crystal; symmetry; system; method; remark; calculated bandgap energy [eV]; observed
C₄NbSb₂Ta; P3m1; 2/2 superlattice; r2SCAN+D3(BJ); -; 0.00; -
Al2SbAs; Pmc21; 1 + 1 superlattice; HSE06 hybrid DFT; -; 1.56; -
AlGaAs2; P3m1; 1 + 1 superlattice; GW (G₀W₀@PBE); -; 1.49; -
dihafnium nitride; P4₂/mnm; -; DFT-LDA; -; 0.00; -
Ti2MoWSe8; P-6m2; 1 + 1 superlattice; GFN1-xTB (tight binding); doubtful: it relaxed to a cell whose proportions differ from the given one's by over 8%; 0.00; -
PtPdTe2Se2; Pm; -; optB88-vdW; -; 0.00; -
Co2Ni2SiGe3; P1; 2 + 2 superlattice; r2SCAN meta-GGA; -; 0.00; -
Al₂SSe; -; two-dimensional structure, bilayer, parallel stacking, Se above a hollow site; HSE06 hybrid DFT; -; 2.49; -
NbSe₂TaTe₂; P3m1; -; DFT-LDA; -; 0.00; -
Mn6InGaC2; Fm-3m; 1 + 1 superlattice; r2SCAN meta-GGA; -; 0.00; -
tungsten disulphide; -; two-dimensional structure, 180°-twisted bilayer, S-on-W stacking; DFT-LDA; -; 1.33; -
GeSSb₂Te₃; -; two-dimensional structure, 180°-twisted bilayer, Te-on-Sb stacking; rev-vdW-DF2; -; 0.00; -
BiGe₂SbSe₅; -; two-dimensional structure, bilayer, 180° twist, Se above subsurface Se; RPBE; -; 0.44; -
Sc2O3; P-3m1; -; RPBE+U; -; 3.47; Sc2O3 (Ia-3): optical gap = 5.65 eV (polycrystal, Tauc analysis of the UV absorption edge)
CoNiGe4; P4/mmm; -; revPBE; -; 0.00; -
Co₂GeNiPdSi₃; Pm; 1/1 superlattice; DFT (PBEsol); -; 0.00; -
FeNbRuSc; P4mm; -; DFT (PBE); -; 0.00; -
zinc-blende GeSi; F4̄3m; -; HSE03; -; 1.01; Si0.5Ge0.5 (alloy, amorphous): optical gap = 1.43 eV (film, hydrogenated a-Si,Ge:H, about 50 at.% Ge, magnetron sputtered, Tauc plot)
SSeSn₂; Pmn2₁; -; HSE06@PBE; -; 1.17; -
InGaAs2; Pmc21; -; DFT (PBE); -; 0.00; Ga0.5In0.5As (alloy, F-43m): band gap = 0.72 eV (polycrystal, 300 K, direct, n = 5e16 to 2.5e18 cm-3, photoconductivity)
AgF₈RbY₂; P2/m; 1/1 superlattice; DFT-LDA; -; 2.84; -
Ba₂BrClF₂; P2₁/m; 2/2 superlattice; HSE06@PBE; -; 6.19; -
germanium carbide; -; two-dimensional structure, 180°-twisted bilayer, C-on-Ge stacking; HSE06 hybrid DFT; -; 2.62; -
Al₃Sn; I4/mmm; -; DFT (PBEsol); -; 0.00; -